Compound & Symmetry & Case & Method & Remark & Result & observed \\
\hline
B2AsSb & No. 160 & -1.5% uniaxial strain along [1-100] & HSE12s & - & calculated smallest direct gap 2.131 eV & - \\
ordered MoS0.5SeTe0.5 & No. 6 & +1% biaxial strain in the (001) plane & HSE06+D3 & - & largest Se–ligand distance in the first coordination shell 2.526 angstrom; strain perpendicular to the (001) plane -0.614 % & - \\
Ti3RuRh2 & No. 123 & - & r2SCAN & without LO-TO splitting & highest Γ-point phonon frequency 277 cm-1 & - \\
K2CdSiSe4 & No. 121 & on the lattice of K2CdSiTe4 & HSE06 & - & lowest zone-centre optic mode frequency (negative when imaginary) -29.08 cm-1 & - \\
anti-CdI2-type tantalum hemicarbide & - & +1.6% biaxial strain in the (11-20) plane & r2SCAN & - & cell volume per atom 14 Å³/atom & unstrained Ta2C (P-3m1): volume = 13.77 Å³/atom (293 K, diffraction) \\
KAlS2 & No. 115 & - & r2SCANh & - & calculated smallest direct gap 3.254 eV & - \\
Lu2AlSn3O6 & No. 12 & - & HSE06 & - & DOS near EF (about ±0.4 eV) 0.107 states/eV per atom & - \\
ordered In0.5Ga0.5Sb & No. 115 & - & PBEsol & - & lowest zone-centre optic mode frequency (negative when imaginary) 34.60 cm-1 & - \\